We ran HSE06 on Mg1 S1 Se1 Zn1 (Pm) (+1.6% biaxial strain in the (001) plane) and found that its theoretical direct gap E_g,dir is 3.141 eV. We ran LDA on the tantalum vanadium oxide Ta2VO6 (P42/mnm) (remark: not the ground state; doubtful: it includes the strain energy of another functional's geometry) and found that its E_f is -2.97 eV/atom. When the scandium cobalt silicide Sc5Co4Si (P4/mmm) is calculated with PBEsol, the crystallographic density D_x is 5.370 g cm⁻³, the mean nearest-neighbour (NN) spacing is 2.665 Å, the length of lattice vector a is 3.114 Å, the unit-cell edge length c is 15.58 Å and the ⟨d_NN⟩ (Si site, 12-fold coordination) is 2.894 Å. We ran N12-SX on the copper mercury tin sulfide Cu2HgSnS4 (I-42m) (-3% biaxial strain in the (001) plane, other dimensions held) and found that its theoretical direct gap E_g,dir is 0.942 eV. As measured, unstrained Cu2HgSnS4 (I-42m) has an optical gap of 0.9 eV (at an unstated temperature). When Ru3Co4Ga (P4/mmm) (on the lattice of Fe3Co4Ga) is calculated with WC, the density of electronic states g(E) within roughly 0.2 eV on either side of the Fermi level is 1.360 states/eV per atom, the spin polarization near the Fermi level is -26.88 % and the maximum spin magnetic moment on a single atom is 1.267 μ_B. When the magnesium tin mercury sulfide Mg2SnHg2S5 (R3m) is calculated with BEEF-vdW, the V/N is 21.3 Å³ per atom. When 1T-NbS2 (P-3m1) (at 1 GPa) is calculated with r2SCAN+D3(BJ), the length of lattice vector a is 3.357 Å, the unit-cell edge length c is 5.793 Å, the crystallographic density D_x is 4.613 g cm⁻³, the mean nearest-neighbour (NN) spacing is 2.468 Å, the shortest S–X distance (X in the first shell) is 2.468 Å and the distance from sulfur to the furthest atom in its first coordination sphere is 2.468 Å. In the lab, NbS2 (P-3m1) shows a = 3.42, c = 5.938 Å (film, 293 K, synchrotron powder XRD). In the lab, NbS2 (phase not stated) at ambient pressure shows a density of 4.4 g/cm³. We ran HSE06 on the nickel aluminum phosphide Ni12AlP3 (P4/mmm) (+1.6% biaxial strain in the (100) plane) and found that its V/N is 10.5 Å³ per atom. We ran optB88-vdW on HfSnS2Se2 (Cm) (remark: without LO-TO splitting) and found that its maximum zone-center phonon frequency (no LO-TO splitting) is 308 cm-1. We ran HSE06 on CaV2O6 (C2/m) (-0.5% uniaxial strain along [010]) and found that its theoretical E_gap is 4.55 eV. When the magnesium zinc molybdenum oxide MgZnMo2O8 (P2) is calculated with PBEsol (remark: doubtful), the orientationally averaged effective hole mass (harmonic average) is 2.283 m₀. When AuP3O8 (C2/m) is calculated with HSE06, the theoretical direct gap E_g,dir is 5.155 eV and the median photon energy of the optical transitions is 14.11 eV. When Ag2NiGeSe4 (Pmn21) is calculated with optB88-vdW (remark: doubtful: it includes the strain energy of another functional's geometry), the E_f is -0.11 eV/atom. When the lanthanum tin iodide La2SnI2 (R-3m) is calculated with rVV10, the V/N is 40.4 Å³ per atom. When ordered W0.75Mo0.25Si2 (Cmmm) is calculated with MACE-MPA-0 (machine-learned potential), the E_f is -0.40 eV/atom. When C8H18N2Te4 (C2/m) (at 2 GPa) is calculated with revTPSS, the theoretical direct gap E_g,dir is 0.561 eV.